First-principles data

MnSi2 (No. 123); WC; electronic density of states near the Fermi level (within about 0.2 eV): 0.755 states/eV per atom; average v_F: 2.443 10⁵ m/s; spin polarisation near the Fermi level: -37.73 %; maximum spin magnetic moment on a single atom: 0.383 Bohr magnetons
Hf2SnPtS8 (No. 156); rVV10; elastic tensor component C13: 16.25 GPa; elastic tensor component C33: 38.26 GPa; elastic tensor component C44: 11.31 GPa; ν (Hill average): 0.246
defect chalcopyrite ZnIn2Te4; DFT (PBEsol); atomic volume: 32.7 Å^3/atom
ordered Ga0.4Al0.6P (No. 160), at 1 GPa; DFT (PBEsol); atomic volume: 20.1 Å^3/atom
NbNiGe (No. 129); PET-OMat-S (machine-learned potential); bulk modulus: 183 GPa
Na2SrS2 (No. 164); DFT (PBEsol); lowest optical phonon frequency at Γ (imaginary shown as negative): 124.3 cm^-1; average lattice thermal conductivity at room temperature: 3.454 W/m-K; κ_L (⊥ c, 300 K): 3.697 W/m-K; κ_L,c(300 K): 2.966 W/m-K; directionally averaged lattice thermal conductivity at room temperature without isotope scattering: 3.462 W/m-K; ⟨ε_∞⟩: 4.074
MnRuZn4 (No. 123); PBEsol+DMFT; largest long-lived d-shell local moment in the paramagnetic state: 2.799 Bohr magnetons; max. d-shell μ_inst: 3.093 Bohr magnetons
Y4InAl (P-6m2); DFT (r2SCAN); electronic density of states near the Fermi level (within about 0.2 eV): 1.233 states/eV per atom
Nd2BiO2 (I4/mmm); hybrid DFT (HSE06); net magnetization: 1.26 Bohr magnetons per atom
KNa2P (No. 225); hybrid DFT (HSE06); m_e*: 0.15 m0
GaSn3C3N (Pm); hybrid DFT (HSE06); ΔE_f: 0.53 eV atom⁻¹
Nb3V (No. 63); DFT (PBEsol); lowest optical phonon frequency at Γ (imaginary shown as negative): 102.7 cm^-1; electron-phonon coupling constant λ: 1.488; electron MFP at room temperature: 1.834 nm
ScNbAl4 (No. 216); PBEsol+DMFT; largest long-lived d-shell local moment in the paramagnetic state: 0.084 Bohr magnetons; max. d-shell μ_inst: 1.753 Bohr magnetons; quasiparticle mass renormalization: 1.081
HfTiNi6 (P-6m2); PET-OMat-S (machine-learned potential); isotropic shear modulus μ (Hill approximation): 81.23 GPa; VRH Young's modulus: 213.2 GPa; elastic tensor component C11: 306.8 GPa; elastic tensor component C12: 136.9 GPa; elastic tensor component C13: 121.9 GPa; elastic tensor component C33: 332.5 GPa
PdAuCoSn2 (No. 156); MS1; atomic volume: 17.7 Å^3/atom
BaZn5 (No. 191); DFT (PBEsol); atomic volume: 20.2 Å^3/atom
In4AlN2As3 (No. 160); SevenNet-l3i5 (machine-learned potential); ΔE_f: -0.05 eV atom⁻¹
Ca2MgNSb (No. 123); DFT (PBEsol); bulk modulus: 68 GPa
KLiMgS2 (No. 119); LAK; ΔE_f: -1.59 eV atom⁻¹
AuIn2 (Fm-3m), +1.6% uniaxial strain along [111], other dimensions held; PET-OMAD-S (machine-learned potential); lowest optical phonon frequency at Γ (imaginary shown as negative): 110.6 cm^-1
In4AsBi3 (No. 160); DFT (r2SCAN); mass density: 6.710 g/cm^3; mean nearest-neighbor separation: 2.817 angstrom; cell length a: 4.663 angstrom; unit-cell parameter c: 45.77 angstrom; mean In-site bond distance (CN = 4): 2.860 angstrom
ordered PbS0.25Se0.5Te0.25 (No. 115); GAM (remark: doubtful); m_e*: 0.52 m0
ordered Ga0.25Al0.75N (No. 166), -3% isotropic strain within the (0001) plane; DFT (r2SCAN); cell length a: 2.800 angstrom; unit-cell parameter c: 28.49 angstrom; mass density: 5.323 g/cm^3; mean nearest-neighbor separation: 1.996 angstrom; smallest first-neighbour distance of nitrogen: 1.984 angstrom; longest N–X distance (X = first-shell neighbor): 2.051 angstrom
ordered Al0.5In0.5WO4 (No. 164); hybrid DFT (HSE06); ΔE_f: -2.17 eV atom⁻¹
V2S5 (P21/m); PET-MAD-S 1.6+D3(BJ) (machine-learned potential) (remark: without LO-TO splitting); ω_max(Γ): 527 cm^-1
Cd4SnS5 (No. 139); TASK; electronic density of states near the Fermi level (within about 0.2 eV): 0.063 states/eV per atom
Fe3Ti2Si (No. 164); PBEsol+DMFT; calculated electronic band gap: 0.38 eV
TiTe2 (No. 227); DFT (PBEsol); atomic volume: 26.3 Å^3/atom; vs lab value: TiTe2 (P-3m1): volume 26.76 Å³/atom (diffraction)
Ca2RuGaN (No. 123); DFT (PBEsol) (remark: without LO-TO splitting); ω_max(Γ): 733 cm^-1
MgCd2HgSe4 (I-42m), -1.2% biaxial strain in the (001) plane; hybrid DFT (HSE06); cell length a: 6.022 angstrom; unit-cell parameter c: 12.43 angstrom; mass density: 5.638 g/cm^3; mean nearest-neighbor separation: 2.605 angstrom; smallest first-neighbour distance of cadmium: 2.651 angstrom; longest Cd–X distance (X = first-shell neighbor): 2.651 angstrom
Ge (P42/mnm); MS-PBEl; relative energy (diamond lattice taken as zero): 81.63 meV atom⁻¹
AlNbO4 (No. 216); DFT (PBEsol); lowest optical phonon frequency at Γ (imaginary shown as negative): 45.42 cm^-1; ⟨ε_∞⟩: 2.314; zero-frequency electronic refractive index (directional average): 1.521; birefringence n_∥ − n_⊥ relative to the optic axis: 0.000